DFT results

When AlLiSi2O6 (C2/c) is measured, a = 9.474, b = 8.39, c = 5.219 Å (powder, 295 K, X-ray diffraction, on the paper's own axes). Within BEEF-vdW, AlLiSi2O6 (C2/c) is found to have a unit-cell parameter a of 9.647 Å, a unit-cell edge length b of 8.465 Å, a cell length c of 5.272 Å and a unit cell parameter beta of 110.81 degrees.